Simulation summary

[SevenNet-l3i5 (machine-learned potential)] CuO6Pb2Te [I4/m, #87], -1% equibiaxial strain in (001): energy relative to the unstrained cell = 1.608 meV/atom, mean in-plane stress, positive in tension = -1.999 GPa
[DFT-PBEsol] CoOPdTe [R3m, #160]: volume = 15.6 Å³/atom
[WC] PtZnZr4 [C2/m, #12], +2% uniaxial deformation along [100]: density of states within about 0.2 eV of the Fermi level = 0.696 states/eV per atom
[DFT-PBE] F8SiSn, 2D sheet: mean distance to the nearest neighbour = 1.768 Å, height between the outermost atoms = 3.782 Å, lattice constant a = 5.496 Å, mean distance from the Si site to its 6 nearest neighbours = 1.732 Å
[RPBE] CuPt-ordered InGaP2 [R3m]: calculated smallest direct gap = 0.671 eV; vs expt.: band gap = 1.85 eV (CuPt-ordered, 298 K, ordered alloy, smallest gap observed)
[vdW-DF-cx] S [Cmmm]: volume = 16.9 Å³/atom; vs expt.: S (Fddd): volume = 25.76 Å³/atom (298 K, diffraction)
[DFT-PBE] CaGaHSi [P3m1, #156], fixed CaGaGeH cell (remark: doubtful): mean distance to the nearest neighbour = 2.127 Å
[DFT-PBE] AgSbSn2O6 [R3]: volume = 14.9 Å³/atom
[MACE-MPA-0 (machine-learned potential)] C2InSc6Sn [Fm-3m, #225], -1% uniaxial deformation along [110]: energy relative to the unstrained cell = 1.192 meV/atom, uniaxial stress, positive in tension = -2.070 GPa
[PBE0@PBE] chalcopyrite MgP2Si: calculated band gap = 2.55 eV; vs expt.: band gap = 2.34 eV (chalcopyrite, UV-vis-NIR transmittance)
[DFT-PBEsol] AlCo6InN2 [P4/mmm, #123], fixed ScCo6InN2 cell: net magnetic moment = 0.47 μB/atom
[PET-OMat-S (machine-learned potential)] tetragonal H2Ti, +0.5% equibiaxial strain in (110) (remark: without LO-TO splitting): highest zone-center phonon frequency = 1291 cm-1
[WC] HLiNb2O6 [R3, #146]: formation energy = -2.33 eV/atom
[SevenNet-l3i5 (machine-learned potential)] hcp Zn [P6_3/mmc, #194], (11-20)-plane biaxial strain: +2.25%, cell clamped out of plane: energy relative to the unstrained cell = 5.903 meV/atom, mean in-plane stress, positive in tension = 2.526 GPa
[PBE+D3(BJ)] MoReS3Te [P3m1, #156]: volume = 18.5 Å³/atom
[PET-MAD-S 1.6 (machine-learned potential)] InAlP2 [P-4m2], -1% uniaxial strain along [001]: volume = 22.9 Å³/atom